Simulation summary

DFT-PBEsol run on cubic PdZnAl in F-43m, #216, (110) facet, 6.2 Å thick finished: surface energy = 1.2 J/m2
MS2 run on tetragonal CaPd₂Ge₂ in I4/mmm, #139, (100) facet, 8.5 Å thick finished: calculated band gap = 0.0 eV; vs measured: bulk CaPd2Ge2 (I4/mmm): band gap 0 eV (a metal, no gap)
PET-OMat-S (machine-learned potential) run on Na2Li2SeS3 in P3m1 finished: volume = 20 Å³/atom
rev-vdW-DF2 run on CdI2-type ferrous bromide, freestanding sheet, 2 ML finished: work function = 5.4 eV
MACE-MPA-0 (machine-learned potential) run on CdSnO3 in R32 finished: elastic constant C44 = 45.90 GPa, Poisson's ratio (Hill average) = 0.346, longitudinal speed of sound in a polycrystal = 5.388 km/s, transverse speed of sound in a polycrystal = 2.611 km/s, elastic Debye temperature = 368.1 K; vs measured: CdSnO3 (perovskite structure, Pnma): longitudinal speed of sound 6.33 km/s (polycrystal), transverse speed of sound 3.38 km/s (polycrystal)
DFT-r2SCAN run on rhombohedral ordered GaP₀.₄As₀.₆ in R3m, #160, (11-20) facet, 7.9 Å thick finished: ionization energy = 5.4 eV
DFT-PBE run on hexagonal close-packed rhenium, (11-20) facet, 12.4 Å thick finished: work function = 4.6 eV; vs measured: work function 5.08 eV (single crystal, (11-20) face, clean surface, field emission)
DFT-PBE run on α-PbO2-type titania, (010) facet, 5.5 Å thick (remark: doubtful: it includes the strain energy of another functional's geometry) finished: surface energy = 0.7 J/m2; vs measured: TiO2 (rutile, P42/mnm): mean surface energy 2.2 J/m² (calorimetry)